First-principles data

formula & symmetry & case & method & remark & result & measured \\
\hline
tetragonal CuZn$_2$Pd$_5$ & #139 & - & r2SCAN & - & resistivity from phonons at 300 K (in the basal plane) 8.593 μΩ cm; resistivity from phonons at 300 K (along c) 8.514 μΩ cm; electron-phonon coupling constant λ 0.152; electrons' mean free path at 300 K 20.31 nm & - \\
triclinic gallium trichloride & #2 & - & r²SCAN+D3(BJ) & doubtful & lattice constant a 6.799 Å; lattice constant b 6.878 Å; lattice constant c 6.880 Å; shortest distance from Ga to its first shell of neighbours 2.105 Å & - \\
cubic Al$_2$Pd & #225 & +2.4% isotropic strain within the (001) plane & optB88-vdW & - & volume 18 Å³ per atom & - \\
fcc gold & - & - & WC & - & volume 17 Å³ per atom & volume = 16.96 Å³/atom (diffraction) \\
Ti2CuSn & P4/mmm & - & PET-OMat-S (machine-learned potential) & - & formation energy -0.2 eV per atom & - \\
rhombohedral In$_5$N$_4$P & #160 & -1.5% axial strain in the [0001] direction & PET-OMat-S (machine-learned potential) & - & lowest optical phonon at the zone centre (negative if imaginary) 37.69 cm⁻¹ & - \\
tetragonal MoK$_2$F$_5$ & #123 & - & GW (G₀W₀@r²SCAN) & not the ground state & calculated band gap 5.1 eV & - \\
rhombohedral AuPt$_4$ & #166 & - & PBEsol & - & density of states within about 0.2 eV of the Fermi level 1.451 states/eV per atom & - \\
monoclinic ScYRb$_2$Se$_2$S$_2$ & #10 & - & r2SCAN & - & hole mass (harmonic mean over directions) 0.496 m_e; highest zone-centre vibration of the computed cell 273.8 cm⁻¹; energy of mixing from Rb2YScSe4 and Rb2YScS4 in the P2/m structure 4.819 meV/atom & - \\
rhombohedral HfLa$_2$SrO$_6$ & #146 & - & HISS & without LO-TO splitting & highest zone-center phonon frequency 657 cm⁻¹ & - \\
orthorhombic PdCa$_2$O$_4$ & #65 & - & r²SCAN+D3(BJ) & - & formation energy -2.2 eV per atom & - \\
monoclinic AlInSTe & #6 & +0.5% isotropic strain within the (001) plane & PBEsol & - & energy relative to the unstrained cell 0.172 meV/atom; mean in-plane stress, positive in tension 0.219 GPa & - \\
orthorhombic NiYB$_2$ & #38 & +2.25% strain along [100], no Poisson relaxation & PBEsol & - & lowest optical phonon at the zone centre (negative if imaginary) 140.3 cm⁻¹ & - \\
rhombohedral Ga$_3$InP$_2$As$_2$ & #160 & - & r2SCAN & - & formation energy -0.4 eV per atom & - \\
trigonal GePb$_5$C$_2$ & #156 & - & r2SCAN & - & density of states within about 0.2 eV of the Fermi level 0.294 states/eV per atom & - \\
tetragonal Pt$_3$Mo & #139 & - & r2SCAN & - & formation energy -0.3 eV per atom & - \\